Lattice constant c, by material and method

### rhombohedral SmOF
| source | value | notes |
|---|---|---|
| GGA-PBEsol | 19.24 Å | calculated |
| lab | 19.451 Å | rhombohedral |
| lab | 19.45 Å | rhombohedral, hexagonal axes |

### FeTa2O6 (P42/mnm)
| source | value | notes |
|---|---|---|
| GGA-PBE | 9.137 Å | calculated |
| r2SCAN meta-GGA | 9.148 Å | calculated |
| GGA-PBEsol | 9.02 Å | calculated |
| PBE+U | 9.277 Å | calculated |
| lab | 9.26 Å | tapiolite |
| lab | 9.228 Å | tapiolite (trirutile) |

### alpha-Sr3(PO4)2 (R-3m)
| source | value | notes |
|---|---|---|
| SCAN | 19.76 Å | calculated |
| HSE06 hybrid DFT | 19.82 Å | calculated |
| r2SCAN+D3 | 19.74 Å | calculated |
| PBE0 | 19.81 Å | calculated |
| DFT-LDA | 19.47 Å | calculated |
| GGA-PBEsol | 19.73 Å | calculated |
| revPBE | 20.27 Å | calculated |
| r2SCAN meta-GGA | 19.82 Å | calculated |
| lab | 19.754 Å | diffraction |
| lab | 19.786 Å | palmierite |
| lab | 19.785 Å | diffraction |
| lab | 19.79 Å | - |

### Dy3Ni13B2 (P6/mmm)
| source | value | notes |
|---|---|---|
| GGA-PBE | 10.88 Å | calculated |
| lab | 10.906 Å | 298 K |

### SrAl2O4 (P6322)
| source | value | notes |
|---|---|---|
| HSE06 hybrid DFT | 8.685 Å | calculated |
| lab | 8.44 Å | - |

### scheelite ZrGeO4
| source | value | notes |
|---|---|---|
| HSE06 hybrid DFT | 10.55 Å | calculated |
| PBE0 | 10.55 Å | calculated |
| rev-vdW-DF2 | 10.62 Å | calculated |
| r2SCAN meta-GGA | 10.59 Å | calculated |
| GGA-PBEsol | 10.54 Å | calculated |
| DFT-LDA | 10.43 Å | calculated |
| optB86b-vdW | 10.6 Å | calculated |
| GGA-PBE | 10.7 Å | calculated |
| lab | 10.57 Å | scheelite type |
| lab | 10.55 Å | diffraction |

### Dy2Ni2Sn (P4/mbm)
| source | value | notes |
|---|---|---|
| GGA-PBE | 3.652 Å | calculated |
| lab | 3.691 Å | single crystal, single-crystal X-ray diffraction |

### CeC2 (I4/mmm)
| source | value | notes |
|---|---|---|
| GGA-PBEsol | 6.252 Å | calculated |
| lab | 6.46 Å | CaC2 type |

### YbNi2B2C (I4/mmm)
| source | value | notes |
|---|---|---|
| r2SCAN meta-GGA | 10.35 Å | calculated |
| lab | 10.598 Å | 298 K |

### LaCoO3 (R-3c)
| source | value | notes |
|---|---|---|
| HSE06 hybrid DFT | 12.95 Å | calculated |
| GGA-PBEsol | 12.82 Å | calculated |
| DFT-LDA | 12.72 Å | calculated |
| GGA-PBE | 13.12 Å | calculated |
| r2SCAN meta-GGA | 12.97 Å | calculated |
| lab | 13.074 Å | rhombohedral perovskite |
| lab | 13.096 Å | trigonal perovskite |
| lab | 13.094 Å | rhombohedral perovskite, hexagonal setting, powder XRD |

### SmMn6Sn6 (P6/mmm)
| source | value | notes |
|---|---|---|
| GGA-PBE | 9.01 Å | calculated |
| lab | 9.044 Å | powder XRD refinement |

### La5Zn2Sn (I4/mcm)
| source | value | notes |
|---|---|---|
| r2SCAN meta-GGA | 13.26 Å | calculated |
| lab | 14.334 Å | 293 K, diffraction |